Simulation summary

When wurtzite SiC (+1.5% biaxial strain in the (0001) plane, other dimensions held) is calculated with GFN1-xTB (tight binding) (remark: without LO-TO splitting), the maximum zone-center phonon frequency (no LO-TO splitting) is 694 1/cm. In experiments on unstrained SiC (3-layer polytype, F-43m), the highest zone-centre phonon is 795 cm⁻¹ (Raman).
When tetragonal InGaPAs [P$\bar{4}$m2] (-0.75% biaxial strain in the (001) plane) is calculated with DFT (PBEsol) (remark: without LO-TO splitting), the maximum zone-center phonon frequency (no LO-TO splitting) is 344 1/cm.
We ran PET-OMat-S (machine-learned potential) on rhombohedral Cd$_5$SSe$_2$Te$_2$ [R3m] (remark: without LO-TO splitting) and found that its maximum zone-center phonon frequency (no LO-TO splitting) is 236 1/cm.
We ran PBE+D3(BJ) on triclinic SbI$_3$Cl$_8$ [P$\bar{1}$] (+1% uniaxial strain along [100], other dimensions held) (remark: without LO-TO splitting) and found that its maximum zone-center phonon frequency (no LO-TO splitting) is 341 1/cm.